Computed values

With r²SCAN+U+rVV10, we obtain for Co2HfSnO6 (space group R3) a V/N of 11.4 Å³ per atom.
Calculations on monoclinic O5 Pm1 Sc1 Si1 (space group C2/c) with r2SCAN meta-GGA yield a V/N of 12.3 Å³ per atom.
With r²SCAN+rVV10, we obtain for V2AlAs3 (space group P21) a V/N of 18.5 Å³ per atom.
Calculations on NiRhSe4 (space group P21/c) with r2SCAN meta-GGA yield a V/N of 18.2 Å³ per atom.
With r²SCAN+rVV10, we obtain for InAlSnO5 (space group Pbam) a V/N of 11.2 Å³ per atom.
With r2SCAN meta-GGA, we obtain for YVGe (space group I4/mmm) a V/N of 20.5 Å³ per atom.
Calculations on tetragonal O6 Se1 Sr2 Zn1 (space group I4/m) with r2SCAN meta-GGA yield a V/N of 11.6 Å³ per atom.
With r²SCAN+U+rVV10, we obtain for Cu4GeSi3O12 (space group Pmm2) a V/N of 11.3 Å³ per atom.
With r2SCAN meta-GGA, we obtain for cubic Al1 O4 P1 (space group Fd-3m) a V/N of 9.3 Å³ per atom. As measured, Al1 O4 P1 (P3121) has a volume of 12.86 Å³/atom (diffraction).
With r2SCAN meta-GGA, we obtain for CaTi3O6 (space group Ia-3) a V/N of 11.4 Å³ per atom.
Calculations on 3R-CuGaO2 with r²SCAN+U+rVV10 yield a V/N of 10.8 Å³ per atom. When it is measured, the volume is 11.32 Å³/atom (diffraction).
Calculations on monoclinic As4 Ba1 Ga2 La2 (space group P21/c) with r2SCAN meta-GGA yield a V/N of 27.9 Å³ per atom.
With r2SCAN meta-GGA, we obtain for monoclinic Ge1 Ta4 (space group C2) a V/N of 17.6 Å³ per atom.
Calculations on monoclinic Ir1 Ta1 (space group P21/m) with r2SCAN meta-GGA yield a V/N of 16.1 Å³ per atom. In experiments on Ir1 Ta1 (Pmma), the volume is 15.47 Å³/atom (diffraction).
With r²SCAN+D4, we obtain for Li2CdGe (space group F-43m) a V/N of 16.5 Å³ per atom.
Calculations on Li6MgSe4 (space group P-42m) with r2SCAN meta-GGA yield a V/N of 19.6 Å³ per atom.